Formula	Symmetry	System	Method	Remark	Result	experimental value
trigonal Ca2PdC6	P-3m1	-	r²SCAN	-	mean surface energy of the equilibrium shape 0.71 J/m²; share of the equilibrium shape on its main form of face 58 %; flatness of the equilibrium shape 4.5; elongation of the equilibrium shape 1; sphericity of the equilibrium shape 0.65; formation energy of a 5 nm particle -0.082 eV per atom	-
monoclinic BaBi2O4	C2/m	-	r²SCAN+U	-	formation energy -1.88 eV per atom	-
monoclinic Sr2Fe2GeO7	P2_1	elements: metals	r²SCAN+U	-	energy of the cheapest swap of two unlike atoms 0.26 eV	-
orthorhombic LiBiCuSbS4	Pmn2_1	-	r²SCAN+D4	-	density 5.08 g/cm³; energy above competing phases 24 meV/atom	-
Pd2ZnSi	P21	-	r²SCAN	-	formation energy -0.55 eV per atom	-
SrLa2Al3O9	P-3m1	-	r²SCAN, harmonic	-	lowest optical phonon at Γ (negative if imaginary) by r2SCAN 123 cm⁻¹; highest phonon at Γ without the LO shift by r2SCAN 741 cm⁻¹; lowest phonon among the waves that double the cell (negative if imaginary) by r2SCAN 83 cm⁻¹; most imaginary phonon (negative, or 0 if there is none) by r2SCAN 0 cm⁻¹; top of the phonon spectrum by r2SCAN 766 cm⁻¹; mean phonon frequency by r2SCAN 356 cm⁻¹	-
orthorhombic Sc3RhS6	F222	-	G0W0@r²SCAN, before the exciton	-	calculated band gap by G0W0, before the exciton 1.87 eV	-
orthorhombic BaPdSe2	Cmcm	-	r²SCAN	-	shear modulus 18 GPa; Young's modulus 46 GPa	-
monoclinic RaHf8C2N8	P2/m	-	r²SCAN	-	volume 14.0 Å³ per atom	-
(0001) trigonal Cs4Zr9N12 surface	P-3	-	r²SCAN+rVV10	-	work function 1.91 eV	-
tetragonal NaSr2Co8Al6Ge2	P4/mmm	-	r²SCAN	-	largest atomic moment 0.79 μB; magnetisation 0.00 T; size of the spin polarisation at Fermi level 0.00 %; lead of parallel spins over the best other order -7.6 meV per magnetic atom	-
(410) monoclinic Ru3OsGeSi3 surface	P2_1	-	r²SCAN	may be polar	surface energy 2.22 J/m²	-
tetragonal Nb18N19	P-4m2	-	r²SCAN	-	density 8.08 g/cm³; energy above competing phases 33 meV/atom; cohesive energy 6.88 eV/atom; states at Fermi level 0.16 per eV per atom	-
(110) cubic HfCoAs surface	F-43m	-	r²SCAN	on (110), next to As, Co and Hf	energy of N2's fragments side by side in r2SCAN -1.48 eV	-
(131) orthorhombic Ga2SnO4 surface	Ama2	-	r²SCAN	-	surface energy 0.96 J/m²	-
trigonal Na2BaO2	P-3m1	-	r²SCAN+rVV10	-	formation energy -1.96 eV per atom	-
BaZnSiO4	P63	(0001) surface	r²SCAN	may be polar	surface energy 1.11 J/m²	-
cubic Pb2AlNbO6	Fm-3m	-	r²SCAN	-	magnetic moment 0.00 μB per atom	-
alpha-gallium(III) fluoride	-	-	optB86b-vdW	-	formation energy -2.70 eV per atom	formation enthalpy -1163 kJ/mol (hexagonal)
(001) monoclinic RbBa2Pt8 surface	Cm	-	r²SCAN	-	surface energy 0.80 J/m²	-
Ra2P2S6	P-1	(001) surface	r²SCAN+rVV10	-	ionization energy 5.66 eV	-
C51O	R3	(0001) surface	r²SCAN	may be polar	surface energy 3.56 J/m²	-
hexagonal TaNCl2	P6_3/m	-	r²SCAN+rVV10	-	volume 23.6 Å³ per atom	-
monoclinic NaOH·H2O	P2_1/c	-	r²SCAN+rVV10	-	formation energy -1.30 eV per atom	NaOH(H2O) (Pbca): formation enthalpy -732.7 kJ/mol (298 K)
Li5AgO4	C2/m	-	r²SCAN	-	formation energy -1.60 eV per atom	-
SiPSe	C2	Se vacancy	the study of a defect in HSE06 (with r²SCAN+rVV10's lattice and size correction)	-	defect's acceptor level by HSE06, above the valence-band top 2.11 eV	-
Bi2GeTe5	P-1	neutral Ge vacancy	r²SCAN+rVV10	-	change of the net moment by a vacancy 0.00 μB	-
TaNi5Be2	P4/mmm	-	r²SCAN	-	magnetic moment 0.00 μB per atom	-
BeSnP2	I-42d	-	HSE	-	calculated least direct gap 1.73 eV; calculated band gap with spin-orbit coupling 1.58 eV	-
monoclinic rhenium(IV) bromide	C2/m	-	r²SCAN+rVV10	-	magnetic moment 0.00 μB per atom	-
monoclinic silver(I) metaphosphate	P2_1/c	nitrogen on the oxygen site	the study of a defect (r²SCAN, against HSE06's band edges, with one trapped carrier's self-interaction removed)	-	defect's formation energy in mid-gap, under the growth that favours it 2.23 eV	-
orthorhombic ordered Cd0.5Zn0.5Se0.5S0.5	I2_12_12_1	-	HSE	-	calculated band gap 2.20 eV	Cd0.5Zn0.5Se0.5S0.5 (wurtzite, P63mc): band gap 2.45 eV (film, 300 K, optical transmission)